Simulation summary

## YScIn2N4 (space group I-4m2), (100) surface, 4.7 Å film
N12-SX results
computed smallest direct gap: 2.042 eV

## tetragonal Ir$_4$Rh$_5$ (space group I4/mmm, tetragonal), (110)-oriented surface, 11.4 Å film
LDA results
work function: 5.5 eV

## MgZrN2 (space group I41/amd), (110) surface, 7.9 Å film
HSE06 results
ionization potential: 4.2 eV

## tetragonal BiPd$_5$Se (space group P4/mmm, tetragonal), Ge-on-Bi substitution (Ge$_{\mathrm{Bi}}$), 1 in 4
HSE06 results
density of states within about 0.4 eV of the Fermi level: 0.435 states/eV per atom

## Sc3Zr, (0001) film, about 8 Å thick, with Y for the outermost Sc
HSE12s results
computed band gap: 0.0 eV

## tetragonal O$_4$TiZn$_2$, S-on-O substitution (S$_{\mathrm{O}}$) (next to 1 Ti and 3 Zn), 1 in 16
HSE06 results
lattice constant a: 6.120 Å
lattice constant c: 8.433 Å
mean distance from the doped site to its 4 nearest neighbours: 2.296 Å
change in volume per atom: 4.268 %

## orthorhombic MoNb$_2$Te$_{16}$V$_4$W (space group Amm2, orthorhombic)
LDA results
net magnetic moment: 0.1 μB per atom

## Sr2Ag4GaSn3 (space group C222), Na substituting for Sr, 1 in 6
r2SCAN results
substitution energy: 1.8 eV

## monoclinic Cd$_4$SeTe$_3$ (space group Pc, monoclinic), S-on-Te substitution (S$_{\mathrm{Te}}$) (site 2 of 3), 1 in 12
HSE06 results
remark: doubtful: it includes the strain energy of another functional's geometry
substitution energy: -0.2 eV

## orthorhombic In$_2$Te$_5$ (space group Cmc2$_1$, orthorhombic)
r²SCAN+D3(BJ) results
computed band gap: 1.0 eV

## orthorhombic GeS$_2$ (space group Fdd2, orthorhombic)
r2SCAN results
remark: doubtful: it relaxed to a cell whose proportions differ from the given one's by over 8%
volume: 28 Å³ per atom
experimental value: volume = 24.82 Å³/atom (diffraction)

## rhombohedral AlBaPdSr (space group R3m, rhombohedral), neutral Al-on-Pd antisite (Al$_{\mathrm{Pd}}$), 28-atom cell, from the pure elements
r²SCAN+SOC results
remark: doubtful: it includes the strain energy of another functional's geometry
formation energy: 1.0 eV

## tetragonal AgGa$_2$Rh$_2$ (space group P4/mbm, tetragonal), neutral Ga vacancy (V$_{\mathrm{Ga}}$), 30-atom cell
HSEsol results
density of states within about 0.4 eV of the Fermi level: 0.334 states/eV per atom

## TiTa2AlC2 (space group P63/mmc), Si substituting for Al, 1 in 8
HSE06 results
substitution energy: 0.3 eV

## monoclinic Ge$_3$Sn$_2$ (space group Cm, monoclinic), neutral Sn-on-Ge antisite (Sn$_{\mathrm{Ge}}$) (site 2 of 6), 30-atom cell, Sn-rich
LDA results
remark: doubtful: it includes the strain energy of another functional's geometry
formation energy: 0.0 eV

## tetragonal RuSn$_3$Y (space group I4mm, tetragonal), Sc-on-Y substitution (Sc$_{\mathrm{Y}}$), 1 in 5
PBEsol results
substitution energy: 1.1 eV